Calculations on trigonal ScZrTa$_2$Fe$_8$ (space group P3m1) with DFT (r2SCAN) yield a V/N of 14.1 Å³/atom.
Calculations on monoclinic Mg$_5$B$_2$ (space group C2/c) with DFT (r2SCAN) yield a V/N of 16.2 Å³/atom.
Calculations on NiAs-type CoSe (space group P6$_3$/mmc) with DFT (r2SCAN) yield a V/N of 15.6 Å³/atom. Experiment gives CoSe (P63/mmc) a volume of 15.12 Å³/atom (diffraction).
With DFT (r2SCAN), we obtain for Sr3ZrO5 (space group P21) a V/N of 16.5 Å³/atom.